Simulation summary

According to B3LYP, chalcopyrite AgGaSe2 (I-42d) has an a of 6.134 Å and a c of 11.271 Å. As measured, it has a = 5.99 Å (powder X-ray diffraction).

At the LC-ωPBE level, monoclinic Na2In2SiS6 (Cc, #9) (on the r2SCAN structure) shows a calculated E_g (direct) of 8.55 eV. Experimentally, Na2In2SiS6 (Cc) has a band gap of 3.27 eV (monoclinic).

According to r2SCAN+rVV10, gamma′-trinickel aluminide has a bulk modulus B of 208 GPa. Measurements on it find a bulk modulus of 174 GPa.

According to revTPSS, rock-salt silver bromide has a calculated E_g (direct) of 2.79 eV. As measured, AgBr (phase not stated) has a smallest direct gap of 4.44 eV (4.2 K, exciton peak plus binding energy, optical absorption).

According to G₀W₀@PBE, monoclinic RbAuCl4 (rubidium tetrachloroaurate) (C2/c, #15) (on the r2SCAN+rVV10 structure) has a calculated E_g (direct) of 4.10 eV.

At the HSE06 hybrid DFT level, Rh2TiSn (I4/mmm) shows a mean atomic volume of 15.3 Å3/atom.

At the rev-vdW-DF2 level, zircon-type scandium phosphate shows a formation energy of -3.05 eV per atom.

At the OFR2 level, cubic Fe2MnGa (Fm-3m, #225) shows a formation energy of -0.07 eV per atom.

At the HSE06 hybrid DFT level, monoclinic tungsten trioxide (P2_1/c, #14) (on the r2SCAN structure) shows a calculated E_g (direct) of 2.93 eV. Experiment gives WO3 (P21/c) a smallest direct gap of 3.5 eV (direct optical gap, photoelectrochemical).

According to r2SCAN meta-GGA, monoclinic AsSeI (P2_1/c, #14) has an a of 9.276 Å, a b of 4.240 Å, a c of 13.483 Å and a lattice parameter β of 132.20 °.

According to r2SCAN0, half-Heusler HoNiSb (remark: 4f levels left out) has a calculated E_g of 1.11 eV. Measurements on HoNiSb (F-43m) find a band gap of 0.15 eV (thermal activation gap).

According to revPBE, marcasite-type osmium diphosphide has an a of 5.142 Å, a b of 5.950 Å and a c of 2.958 Å. Measurements on it find a = 5.101, b = 5.902, c = 2.918 Å (diffraction, on the paper's own axes).